{"formula": "zirconium monoboride", "sg": "R3̄m, No. 166", "xc": "PBE", "K0 [GPa]": 153}
{"formula": "MgTiB₂H₂", "sg": "R3m, No. 160", "xc": "PBE", "K0 [GPa]": 144}
{"formula": "L21 Co₂TiGe", "xc": "r2SCAN", "K0 [GPa]": 199}
{"formula": "LiMnIrSb", "sg": "F4̄3m, No. 216", "xc": "r2SCAN", "K0 [GPa]": 134}
{"formula": "LuOs₂B₂", "sg": "Fddd, No. 70", "xc": "r2SCAN", "K0 [GPa]": 215}
{"formula": "KTa₂NbO₈", "sg": "Cmcm, No. 63", "xc": "r²SCAN+rVV10", "K0 [GPa]": 73}
{"formula": "MgSnO3", "sg": "R3c", "xc": "r2SCAN", "K0 [GPa]": 175}
{"formula": "orthorhombic gadolinium aluminate", "xc": "r²SCAN+rVV10", "K0 [GPa]": 208, "observed": "bulk modulus 191 GPa (orthorhombic perovskite, single crystal, single-crystal XRD)"}
{"formula": "iron thiogallate", "sg": "I4̄2m, No. 121", "xc": "r²SCAN+rVV10", "K0 [GPa]": 52}
{"formula": "ThCuGa", "sg": "P6₃/mmc, No. 194", "xc": "r2SCAN", "K0 [GPa]": 100}
{"formula": "EuIn₂O₄", "sg": "Fd3̄m, No. 227", "xc": "r²SCAN+rVV10", "K0 [GPa]": 137}
{"formula": "Rh₂Tl₃", "sg": "I4/mcm, No. 140", "xc": "r2SCAN", "K0 [GPa]": 92}